Simulation summary

PBEsol gives anatase titanium dioxide ((100) in-plane biaxial strain of -3%) (remark: without LO-TO splitting) a highest zone-center phonon of 688 cm-1. In experiments on unstrained TiO2 (anatase, I41/amd), the highest zone-centre phonon is 639 cm⁻¹ (powder, Raman). PBE predicts that Mg2Pb2As3P (R3m) has a density of states at the Fermi level of 0.099 states/eV per atom. PBEsol predicts that ordered Ge0.5Si0.5O2 (Pc) (+1.5% axial strain in the [010] direction) has a lattice constant a of 5.029 Å, a lattice constant b of 7.166 Å, a lattice constant c of 5.142 Å, a density of 2.952 g/cm³, a mean distance to the nearest neighbour of 1.666 Å and a shortest distance from O to its first shell of neighbours of 1.619 Å. PBEsol gives CsLaZr2O6 (Amm2) (-3% axial strain in the [010] direction) a calculated band gap of 3.0 eV.